Calculated properties

When the neutral Vac_{Br} defect in KIBr2 [R-3m, No. 166] (28 atoms per supercell, pure elements as reference) is calculated with PET-OMat-S (machine-learned potential), the formation enthalpy is 1.56 eV.
When SrMg6Al2 [P4/mmm, No. 123] is calculated with AM05, the DOS near E_F (about ±0.4 eV) is 0.422 states/eV per atom.
We ran HSE06 on Ru4BeSn7 [Cm] (middle pair) (remark: doubtful: it includes the strain energy of another functional's geometry) and found that its pair interaction energy E_int (negative values indicate attraction) is -0.375 eV.
When the In_{Mg} defect in MgO2 [Pa-3, No. 205] (25% In doping) is calculated with ωB97X, the calculated widest DOS gap near the Fermi level E_F is 8.754 eV, the calculated gap between the highest occupied and lowest unoccupied levels is 8.754 eV, the total spin magnetic moment of the cell is 1 μB and the max. atomic spin moment m_s is 0.447 μB. When MgO2 (Pa-3) is measured, the optical gap is 4.41 eV (nanostructure, UV-Vis absorption).
When the Te_{Ge} defect in thortveitite-type Sc2Ge2O7 (1 out of 6) is calculated with PET-OMat-S (machine-learned potential), the substitution energy is 3.40 eV.
We ran r²SCAN on the neutral Vac_{Au} defect in Pd5AuAs [P4/mmm, No. 123] (28 atoms per supercell) and found that its DOS near E_F (about ±0.4 eV) is 0.566 states/eV per atom.
We ran LDA on the Sb_{Ti} defect in alpha-Ti2O3 (1 out of 16) and found that its DOS near E_F (about ±0.4 eV) is 0.542 states/eV per atom.
When the neutral Va_{O} defect in V2OF4 [P-1, No. 2] (28 atoms per supercell) is calculated with r2SCAN0, the calculated widest DOS gap near the Fermi level E_F is 3.652 eV, the calculated gap between the highest occupied and lowest unoccupied levels is 3.652 eV, the total spin magnetic moment of the cell is 18 μB and the max. atomic spin moment m_s is 2.401 μB.
We ran HSE06 on the Cd_{Sc} defect in ScNbO4 [C2/m, No. 12] (1 out of 6) and found that its cell length a is 13.02 Å, its cell length b is 3.884 Å, its lattice parameter c is 6.882 Å, its average bond length at the dopant site (6 nearest neighbors) is 2.294 Å and its volumetric strain based on volume per atom is 1.884 %.
We ran r2SCAN+D3(BJ) on the In_{Ge} defect in BaMgAgGe2 [I-4m2, No. 119] (1 out of 18) and found that its substitution energy is 0.36 eV.
When Mg2ZnNiO4 [Cmmm, No. 65] is calculated with r2SCANh (remark: not the ground state), the average volume per atom is 9.3 Å3/atom.
When the neutral Vac_{Si} defect in PtGaSi [F-43m, No. 216] (48 atoms per supercell, pure elements as reference) is calculated with r²SCAN (remark: doubtful), the formation enthalpy is 0.87 eV.
We ran mBEEF on a (11-20)-oriented surface of hexagonal perovskite CsVCl3 (14.4 Å thick film) (remark: not the ground state) and found that its magnetization M is 0.60 μB/atom.
We ran PET-OMat-S (machine-learned potential) on a (001)-oriented surface of WRh3 [Pmmn, No. 59] (9.5 Å thick film) and found that its surface energy γ is 2.30 J m⁻².
When Ir2PdSi2 [P4/mbm, No. 127] is calculated with SevenNet-0 (machine-learned potential), the lowest ω_opt(Γ) (< 0 if imaginary) is 37.77 cm^-1.
We ran r²SCAN on a neutral N interstitial in PuPd2Si2 [Fmmm] (30-atom cell) and found that its DOS near E_F (about ±0.4 eV) is 0.855 states/eV per atom, its spin polarisation of the electronic states near the Fermi level is 6.00 %, its total spin magnetic moment of the cell is 0.786 μB and its max. atomic spin moment m_s is 4.949 μB.